DFT results

According to optB88-vdW, Re4Si7 [#8] has a volume of 14.1 Å³ per atom. At the optB86b-vdW level, EuF2 [Fm-3m] shows a volume of 16.3 Å³ per atom. In the lab, EuF2 (Fm-3m) shows a volume of 16.23 Å³/atom (diffraction). According to HSEsol, Ba2Cu3O4Cl2 [#139] has a net moment of 0.09 μB per atom. At the RPBE level, spinel zinc chromite shows a volume of 10.8 Å³ per atom. Measurements on it find a volume of 10.32 Å³/atom (298 K, diffraction). At the r²SCAN level, europium(III) tungstate [#15] shows an energy of formation of -2.65 eV per atom. According to HSE06+D3, thortveitite-type dimanganese diphosphate [#12] (remark: D3 may have made this false) has a static permittivity of 8.8. In experiments on it, the static permittivity is 7.34 (ceramic, microwave frequency). According to vdW-DF3-opt2, matlockite-type lead bromide fluoride has an isotropic shear modulus of 18.7 GPa, an isotropic Young's modulus of 49.7 GPa, an isotropic Poisson's ratio of 0.325, an elastic constant C11 of 77.9 GPa, an elastic constant C12 of 41.9 GPa and an elastic constant C13 of 38.7 GPa. According to PBEsol, harmonic, on the crystal relaxed again in that, titanium trisulphide [#11] (remark: without LO-TO splitting) has a top optical phonon of 537 cm⁻¹. When TiS3 (P21/m) is measured, the highest zone-centre phonon is 562 cm⁻¹ (298 K, Ag mode, Raman). At the RPBE level, Fe3Al2Si4 [#63] shows a volume of 12.7 Å³ per atom. Measurements on it find a volume of 12.81 Å³/atom (293 K, diffraction). According to HSEsol, PrPt [#62] has an energy of formation of -1.20 eV per atom. In experiments on PrPt (Cmcm), the formation enthalpy is -206.9 kJ/mol (298 K, high temperature calorimetry). At the G₀W₀@PBE level, lithium trihydrogen selenite [#7] (based on the r2SCAN crystal structure) shows a theoretical least direct gap of 7.06 eV. When Li(H2SeO3)(HSeO3) (Pc) is measured, the optical gap is 4.9 eV (single crystal, 293 K, optical absorption edge). According to GGA-PBE, Rh2TiSn [#139] has an energy of formation of -0.72 eV per atom.